Y2Si2O7 (space group C2) by r²SCAN+rVV10 → formation enthalpy -3.5 eV per atom
Hf6Hg4C5 (space group P-3m1) by r²SCAN → formation enthalpy -0.8 eV per atom
LiBaCaNbO5 (space group P4/nmm) by HSE06 → formation enthalpy -2.8 eV per atom
Y3InS (space group Pnma) by r²SCAN+rVV10 → formation enthalpy -1.2 eV per atom
Mg2RuCl6 (space group C2/m) by r²SCANh → formation enthalpy -1.7 eV per atom
CsK2SnBS5 (space group P-1) by r²SCAN+rVV10 → formation enthalpy -1.1 eV per atom
Mn2CoGa (space group Imm2) by r²SCAN → formation enthalpy -0.2 eV per atom
two-layer pseudowollastonite (CaSiO3) (space group C2/c) by r²SCAN → formation enthalpy -3.3 eV per atom [experimental value: formation enthalpy -1628 kJ/mol (298 K, Kubaschewski's thermochemical tables)]
Ir4Zn2Al3 (space group I4/mmm) by r²SCAN → formation enthalpy -0.8 eV per atom
B7AsP6 (space group R3m) by r²SCAN → formation enthalpy -0.4 eV per atom
NaCa4Ag2Te6 (space group P-3m1) by r²SCAN → formation enthalpy -1.3 eV per atom
La2NdAlBr3 (space group P4/mmm) by r²SCAN+rVV10 → formation enthalpy -1.5 eV per atom
BiReO5 (space group P-1) by rev-vdW-DF2 → formation enthalpy -1.6 eV per atom
PdPtGaAl (space group P2_1) by r²SCAN → formation enthalpy -0.9 eV per atom
zinc-blende ZnSe (space group F-43m) by r²SCAN+rVV10 → formation enthalpy -0.8 eV per atom [experimental value: formation enthalpy -39.9 kcal/mol, or -0.865 eV/atom]
K2Zn7Sn2As8 (space group P4_2/nmc) by r²SCAN+rVV10 → formation enthalpy -0.3 eV per atom
Sr2Mo6O(OH)2S5 (space group P21/m) by PBEsol → formation enthalpy -1.2 eV per atom
MgZrN2 (space group I41/amd) by r²SCAN → formation enthalpy -1.6 eV per atom
La3Se2F2 (space group R-3m) by r²SCAN → formation enthalpy -2.9 eV per atom
MgVOsIr (space group F-43m) by r²SCAN → formation enthalpy -0.4 eV per atom
La2CBr2 (space group P-3m1) by r²SCAN+D4 → formation enthalpy -1.4 eV per atom
Ba3CaMgSi2N6 (space group Cc) by r²SCAN → formation enthalpy -1.2 eV per atom
VP2O7 (space group P-1) by r²SCAN → formation enthalpy -2.4 eV per atom
Sc4Zr3N8 (space group R-3m) by r²SCAN → formation enthalpy -1.9 eV per atom
Sr4CaO5 (space group P6_3/mmc) by r²SCAN → formation enthalpy -3.0 eV per atom
Sr10Fe5WMo4O30 (space group P-1) by r²SCAN+U → formation enthalpy -2.6 eV per atom
Cm2MoO6 (space group P2_12_12_1) by r²SCAN+U → formation enthalpy -3.0 eV per atom
Fe8TiO14 (space group R3) by r²SCAN+U → formation enthalpy -1.9 eV per atom
Zr36Au17C18P (space group P-6m2) by PBEsol → formation enthalpy -0.7 eV per atom
PdZn3 (space group I4/mmm) by r²SCAN → formation enthalpy -0.4 eV per atom
Li7SrCo10Al12 (space group Amm2) by r²SCAN → formation enthalpy -0.4 eV per atom
YFeNi4 (space group Cmmm) by r²SCAN → formation enthalpy -0.3 eV per atom